AgNi4Sn in F-43m was studied in PBEsol+DMFT, where its maximum long-time d-shell magnetic moment in the paramagnetic phase equals 0.173 μB, its largest instantaneous d-electron local moment equals 0.999 μB and its quasiparticle mass renormalisation equals 1.768.

Within HSE06 hybrid DFT, SnAg$_{2}$Ca$_{3}$ in P4/mmm is found to have a lowest optical phonon frequency at Γ (imaginary shown as negative) of 61.15 1/cm.

Within r2SCAN meta-GGA, FeGe2 in P42/mnm (remark: doubtful: the gap is so narrow that the bands may be inverted) is found to have an orientationally averaged effective hole mass (harmonic average) of 0.220 m0.

Hf3Pd2Al3 in P-62m (-3% uniaxial strain along [1-100], other dimensions held) was studied in r²SCAN+rVV10, where its density of states N(E) averaged over approximately E$_{F}$ ± 0.2 eV equals 0.510 states/eV per atom.

Ga$_{2}$PdRh$_{2}$MnTi$_{2}$ in P$\bar{4}$m2 was studied in PET-OMat-S (machine-learned potential), where its average volume per atom equals 14.1 A^3/atom.

PtTaSe$_{4}$ in C2/c was studied in rev-vdW-DF2 (remark: doubtful: the cell's symmetry or starting geometry may have kept it from a lower structure), where its density of states N(E) averaged over approximately E$_{F}$ ± 0.4 eV equals 0.497 states/eV per atom and its relative energy taking the P$\bar{3}$m1 atomic ordering with 0% unlike-species pairs as zero equals 84.55 meV atom⁻¹.

C$_{2}$H$_{18}$CdN$_{2}$O$_{12}$S$_{2}$ in P$\bar{1}$ (P = 1 GPa) was studied in evGW0@r²SCAN, where its computed E$_{g}$ (direct) equals 8.482 eV.

Within DFT (PBEsol), ordered Zn$_{0.6}$Hg$_{0.4}$S$_{0.8}$Te$_{0.2}$ in Imm2 is found to have an average volume per atom of 23.2 A^3/atom.

C$_{18}$H$_{8}$S$_{4}$ in P2$_{1}$/c was studied in HSE06+D3, where its electron effective mass m* equals 2.06 m0.

AlNiPt$_{2}$Co$_{2}$ in C2/m (120-degree spiral spin configuration) was studied in DFT (PBEsol) (remark: doubtful), where its relative energy vs. the run started with all spins parallel equals 140.8 meV per Co atom.

Within r2SCAN meta-GGA, GaNiTlF$_{6}$ in P312 is found to have a bulk modulus of 48 GPa.

Rh in Fm-3m (-2% biaxial strain in the (110) plane) was studied in TPSS, where its density of states N(E) averaged over approximately E$_{F}$ ± 0.2 eV equals 1.268 states/eV per atom, its average Fermi velocity equals 6.186 10⁵ m/s, its energy relative to the unstrained structure equals 21.82 meV atom⁻¹ and its mean in-plane stress σ$_{∥}$ (positive = tensile) equals -12.93 GPa.

Within DFT-LDA, Cu$_{3}$Rh in I4/mmm is found to have a computed bandgap of 0.00 eV.

Co$_{6}$Hf$_{7}$ in R$\bar{3}$m was studied in GAM, where its E$_{form}$ equals -0.09 eV/atom.

Within PET-OMat-S (machine-learned potential), AlCo$_{4}$Mn$_{2}$Ge in P4/mmm (remark: without LO-TO splitting) is found to have a highest optical phonon frequency at Γ of 361 1/cm.

Within sX-LDA, BiIn$_{2}$Ca in P4/mmm is found to have a density of states N(E) averaged over approximately E$_{F}$ ± 0.2 eV of 0.419 states/eV per atom.

C$_{4}$H$_{6}$N$_{4}$O$_{3}$S$_{2}$ in P$\bar{1}$ (-1% biaxial strain parallel to (100)) was studied in rVV10, where its electron effective mass m* equals 2.85 m0.

Within DFT (PBEsol), Sr2ZrAu3Sb4 in P-4m2 is found to have a lowest optical phonon frequency at Γ (imaginary shown as negative) of 22.73 1/cm.

Within Stillinger-Weber (force field), ordered Hg$_{0.5}$Zn$_{0.5}$S$_{0.5}$Se$_{0.5}$ in R3m is found to have a lowest optical phonon frequency at Γ (imaginary shown as negative) of 74.97 1/cm.

FeCo$_{4}$ in R$\bar{3}$m was studied in EAM (force field) (remark: without LO-TO splitting), where its highest optical phonon frequency at Γ equals 295 1/cm.

Ni$_{3}$Pt$_{3}$Co$_{2}$ in Cm was studied in HSE06 hybrid DFT, where its E$_{form}$ equals -0.27 eV/atom.

Within revTPSS, ordered Mg$_{0.5}$Zn$_{0.5}$SnO$_{3}$ in R3 (remark: doubtful: it includes the strain energy of another functional's geometry) is found to have an E$_{form}$ of -1.92 eV/atom.

Fe6Co in R-3m (at 3 GPa) was studied in MEAM (force field), where its average volume per atom equals 11.5 A^3/atom.

Within sX-LDA, TiGeSe$_{4}$O$_{12}$ in P$\bar{1}$ is found to have a computed E$_{g}$ (direct) of 4.477 eV.

Within TASK, Zr2GeAs3 in P-4m2 is found to have a density of states N(E) averaged over approximately E$_{F}$ ± 0.2 eV of 0.282 states/eV per atom.

Measurements on PtAl (P213) find a formation enthalpy of -199.9 kJ/mol (quoted from the de Boer and Pretorius compilations). Within DFT-LDA, PtAl in R-3m (remark: doubtful: it includes the strain energy of another functional's geometry) is found to have an E$_{form}$ of -0.76 eV/atom.

Within DFT (PBEsol), Cu$_{2}$SrO$_{3}$ in Pmmn (P = 5 GPa) is found to have an average volume per atom of 12.4 A^3/atom.

ZnAg$_{2}$Hf$_{2}$F$_{14}$ in C2/m was studied in HSE06 hybrid DFT, where its computed E$_{g}$ (direct) equals 1.387 eV.

Within HSE06 hybrid DFT, yttrium zirconate pyrochlore ([001] axis strained uniaxially by +2.4%) is found to have an average volume per atom of 13.2 A^3/atom.

Measurements on unstrained SnGa5La3O14 (P321) find a volume of 13.19 Å³/atom (diffraction). Within DFT (PBEsol), langasite-type SnGa$_{5}$La$_{3}$O$_{14}$ (-2% biaxial strain parallel to (0001)) is found to have an average volume per atom of 12.9 A^3/atom.

ordered ZnSe$_{0.2}$Te$_{0.8}$ in Cm was studied in r2SCAN meta-GGA, where its orientationally averaged effective hole mass (harmonic average) equals 0.252 m0.

Within HSE06+BSE, monoclinic indium germanate is found to have a RI at 589 nm (incl. excitons) of 1.954.